C<sub>14</sub>H<sub>6</sub>Br<sub>2</sub>O<sub>2</sub> (P-1), at 2 GPa by GW (G₀W₀@PBEsol) → theoretical band gap 2.6 eV
UAl2 (Fd-3m), +2.4% uniaxial strain along [001] by HSE06 (remark: doubtful) → energy relative to the unstrained structure 5.730 meV/atom, longitudinal stress in uniaxial tension (+) or compression (−) 3.966 GPa
tetragonal Cu2NdGeP (I4mm) by PET-OMat-S (machine-learned potential) → formation enthalpy -0.6 eV/atom
Zr<sub>6</sub>CO<sub>2</sub> (P-31m) by HISS → theoretical band gap 0.0 eV
MgBeSi<sub>2</sub>P<sub>4</sub> (I-4) by GLLB-SC → electron effective mass 0.39 m_0
Li<sub>4</sub>UO<sub>5</sub> (I4/m), +1.5% biaxial strain in the (001) plane by MACE-MPA-0 (machine-learned potential) → frequency of the lowest Γ-point optical mode (negative values denote imaginary frequencies) 124.9 cm^-1
MgCdS<sub>2</sub> (P3m1), +1% biaxial strain in the (10-10) plane by LDA → hole effective mass (harmonic mean over directions) 0.489 m_0, energy relative to the unstrained structure 1.188 meV/atom, avg. in-plane stress (+ = tension) 0.829 GPa
RbAs<sub>4</sub>N<sub>3</sub>O<sub>6</sub> (P6/mmm) by r2SCAN+D3(BJ) → density 3.829 g cm⁻³, ⟨d<sub>NN</sub>⟩ 1.761 angstrom, length of lattice vector a 5.239 angstrom, cell length c 9.546 angstrom, mean bond length between the Rb site and its 12 nearest neighbours 3.111 angstrom
HgB<sub>2</sub>C<sub>8</sub>N<sub>8</sub> (P-3m1) by PET-MAD-S 1.6+D3(BJ) (machine-learned potential) → mean atomic volume 17 Å³/atom
Cu<sub>4</sub>In<sub>2</sub>Sn (R-3m), at 12 GPa by r²SCAN → length of lattice vector a 3.002 angstrom, density 9.246 g cm⁻³, ⟨d<sub>NN</sub>⟩ 2.595 angstrom, shortest Cu nearest-neighbour distance 2.408 angstrom, maximum first-shell bond length around copper 2.678 angstrom, relative change in volume ΔV/V<sub>0</sub> -11.86 %
Sc<sub>8</sub>FeCu<sub>2</sub> (C2/m) by MACE-MPA-0 (machine-learned potential) → mean atomic volume 20 Å³/atom
LaYRu<sub>2</sub>CSi<sub>2</sub> (Cm) by HSE12 → N(E) within ~0.2 eV of E<sub>F</sub> 0.241 states/eV per atom
FePtPdNi5 (P4/mmm) by EAM (force field) → C<sub>44</sub> 100.6 GPa, ν (Hill average) 0.365, polycrystalline longitudinal sound velocity 4.502 km s⁻¹, polycrystalline shear wave velocity 2.074 km s⁻¹, Debye characteristic temperature from elastic data 305.4 K
FePt<sub>3</sub>Ni<sub>8</sub> (P2/m), -3% biaxial strain in the (100) plane by SevenNet-l3i5 (machine-learned potential) → energy relative to the unstrained structure 20.63 meV/atom, avg. in-plane stress (+ = tension) -9.205 GPa
Mn<sub>3</sub>Ag<sub>4</sub>In (I4/mmm), on the lattice of Mn3Pd4In by r²SCAN → total magnetic moment per atom 1.5 μB/atom
Li<sub>2</sub>ZnSiS<sub>2</sub>Te<sub>2</sub> (C2) by HSE06 → theoretical band gap 2.7 eV
Ni4Au2Ag3 (C2/m) by PET-OMat-S (machine-learned potential) → frequency of the lowest Γ-point optical mode (negative values denote imaginary frequencies) 57.68 cm^-1
AcMnTeO<sub>6</sub> (P-31c) by r²SCAN → mean atomic volume 14 Å³/atom
potassium zirconium fluoride (K<sub>2</sub>ZrF<sub>6</sub>) (P-62m) by r²SCAN → mean atomic volume 14 Å³/atom; vs experimental value: K2ZrF6 (Cmcm): volume 14.46 Å³/atom (diffraction)
Rb2Li4UO6 (P-3m1) by HSE06 → density 4.849 g cm⁻³, ⟨d<sub>NN</sub>⟩ 2.197 angstrom, length of lattice vector a 6.086 angstrom, cell length c 5.686 angstrom, mean bond length between the Rb site and its 3 nearest neighbours 2.693 angstrom
CdB<sub>2</sub>GeO<sub>6</sub> (R-3) by HSE06 → theoretical smallest valence-to-conduction band gap at the same k-point 5.766 eV
Rh<sub>4</sub>Zn<sub>3</sub>P (I4/mmm) by r2SCAN+SOC → N(E) within ~0.2 eV of E<sub>F</sub> 0.239 states/eV per atom
HfMnC (P-62m), -1.6% biaxial strain in the (0001) plane by LDA → N(E) within ~0.2 eV of E<sub>F</sub> 0.621 states/eV per atom
C<sub>9</sub>H<sub>7</sub>As<sub>3</sub> (P-1), at 2 GPa by r2SCAN+D3(BJ) → maximum first-shell bond length around hydrogen 1.088 angstrom, relative change in volume ΔV/V<sub>0</sub> -15.35 %